Calculated properties

According to PBE+D3(BJ), InAl₂BP₄ (P3m1) has a calculated E_LUMO − E_HOMO of 0.046 eV.
At the PBE level, a Ge dopant on a Si site (next to 1 Mo, 5 Pt and 2 Si) in MoPt₂Si₃ (Pmc2₁) (substitution level 1/12) (remark: doubtful: it includes the strain energy of another functional's geometry) shows an energy of substitution of 0.5 eV.
As measured, ScN (Fm-3m) has a volume of 10.94 Å³/atom (diffraction). According to PBEsol, rock-salt ScN (Fm-3m) has a cell volume per atom of 11 Å³ per atom.
According to PBEsol, Pd₂CdHg₃Al₂ (Pm) has a density of states within about 0.4 eV of the Fermi energy of 0.335 states/eV per atom and a mixing energy relative to PdCd₂Al and PdHg₂Al in the Pm structure of -12.50 meV atom⁻¹.